Simulation summary

- N2 W1 Zr1 in P4/mmm, #123: PBE density of states within about 0.2 eV of the Fermi level 0.557 states/eV per atom, mean Fermi velocity 6.078 10⁵ m/s
- ordered HgS0.5Te0.5 in R3m, #160, uniaxially strained by +1.5% along [11-20]: optB88-vdW density of states within about 0.2 eV of the Fermi level 0.087 states/eV per atom, energy relative to the unstrained cell 0.546 meV/atom, uniaxial stress, positive in tension 0.411 GPa
- N3 Nb1 Ti2 in I4/mmm, #139: optB88-vdW density of states within about 0.2 eV of the Fermi level 0.428 states/eV per atom
- Li1 Mn1 O2 in R3m, #160: r2SCAN+rVV10 (remark: not the ground state) density of states within about 0.2 eV of the Fermi level 0.583 states/eV per atom, mean Fermi velocity 1.483 10⁵ m/s, spin polarisation near the Fermi level 100 %, largest spin moment on one atom 3.801 μB [lab value: Li1 Mn1 O2 (Pmmn): ordered moment 3.69 μB (for Mn, at 11 K, by neutron diffraction, on a powder)]
- C2 Ge2 Si3 Sn1 in Cmm2, #35: PBE+D3(BJ) density of states within about 0.2 eV of the Fermi level 0.209 states/eV per atom
- 1T-PtSe2 in P-3m1: rev-vdW-DF2 density of states within about 0.2 eV of the Fermi level 0.203 states/eV per atom
- Co5 Y1 in P6/mmm, #191, +2.25% (0001) biaxial strain, out-of-plane dimension fixed: PBEsol density of states within about 0.2 eV of the Fermi level 1.566 states/eV per atom, spin polarisation near the Fermi level -81.07 %, largest spin moment on one atom 1.617 μB, energy relative to the unstrained cell 13.94 meV/atom, mean in-plane stress, positive in tension 7.098 GPa [lab value: unstrained Co5 Y1 (CaCu5 type, P6/mmm): ordered moment 1.74 μB (for Co, neutron diffraction)]
- C3 Ge1 Pb4 in P3m1, #156: rev-vdW-DF2 density of states within about 0.2 eV of the Fermi level 0.295 states/eV per atom
- Co1 Ir1 Mn1 in Imma, #74: vdW-DF-cx (remark: not the ground state) density of states within about 0.2 eV of the Fermi level 1.268 states/eV per atom, spin polarisation near the Fermi level -11.60 %, largest spin moment on one atom 3.601 μB
- NiAs-type CrSb in P6_3/mmc, #194, without spin polarization: LDA density of states within about 0.2 eV of the Fermi level 1.077 states/eV per atom
- Ag1 Al1 Sb2 Te5 in P3m1, #156: rev-vdW-DF2 density of states within about 0.2 eV of the Fermi level 0.199 states/eV per atom
- hcp Cd in P6_3/mmc, #194: PBEsol density of states within about 0.2 eV of the Fermi level 0.212 states/eV per atom, mean Fermi velocity 13.81 10⁵ m/s, Drude plasma energy (mean over directions) 8.055 eV, Drude plasma energy (in the basal plane) 7.674 eV, Drude plasma energy (along c) 8.767 eV, resistivity times mean free path, ρλ (mean over directions) 11.77 10⁻¹⁶ Ω m²
- BiTiO3 in R3m: AM05 density of states within about 0.2 eV of the Fermi level 0.645 states/eV per atom
- As2 N2 Nb3 Ta1 in Cm, #8: PBEsol density of states within about 0.2 eV of the Fermi level 0.201 states/eV per atom
- Ag1 Cd1 in Pm-3m, #221: PBEsol+D3(BJ) density of states within about 0.2 eV of the Fermi level 0.245 states/eV per atom, mean Fermi velocity 15.31 10⁵ m/s, shear modulus (Hill average) 25.72 GPa, Young's modulus (Hill average) 71.76 GPa, elastic constant C11 118.0 GPa, elastic constant C12 111.5 GPa
- Bi1 Sn1 in R-3m, #166: WC density of states within about 0.2 eV of the Fermi level 0.604 states/eV per atom, mean Fermi velocity 11.42 10⁵ m/s
- Mn3 Pt1 in Pm-3m, #221: SCAN (remark: not the ground state) density of states within about 0.2 eV of the Fermi level 1.069 states/eV per atom, mean Fermi velocity 2.983 10⁵ m/s, spin polarisation near the Fermi level 30.00 %, largest spin moment on one atom 3.130 μB [lab value: ordered moment 3 μB (for Mn, 77 K, neutron powder diffraction)]
- alpha-MnTe in P6_3/mmc, #194, -2% (0001) biaxial strain: PBEsol (remark: doubtful) density of states within about 0.2 eV of the Fermi level 0.160 states/eV per atom
- dhcp Au: PBE density of states within about 0.2 eV of the Fermi level 0.297 states/eV per atom
- Co3 Fe2 Ni3 in Pmmm, #47, +3% (001) biaxial strain: PBEsol density of states within about 0.2 eV of the Fermi level 0.854 states/eV per atom, spin polarisation near the Fermi level -57.53 %, largest spin moment on one atom 2.651 μB, mean in-plane stress, positive in tension 5.705 GPa
- Eu1 Ge2 Pd2 in P4/nmm, #129: PBE (remark: doubtful) density of states within about 0.2 eV of the Fermi level 1.081 states/eV per atom, spin polarisation near the Fermi level 55.30 %
- CuGaO2 in P-6m2: LDA density of states within about 0.2 eV of the Fermi level 0.378 states/eV per atom, mean Fermi velocity 3.430 10⁵ m/s, spin polarisation near the Fermi level -67.34 %, largest spin moment on one atom 0.255 μB
- Fe5Co2PdNi2 in P4/mmm: vdW-DF-cx density of states within about 0.2 eV of the Fermi level 1.182 states/eV per atom, spin polarisation near the Fermi level -74.97 %, largest spin moment on one atom 2.860 μB
- Co1 Cu3 in C2/m, #12: r²SCAN density of states within about 0.2 eV of the Fermi level 0.476 states/eV per atom, mean Fermi velocity 4.810 10⁵ m/s, spin polarisation near the Fermi level -40.10 %, largest spin moment on one atom 1.862 μB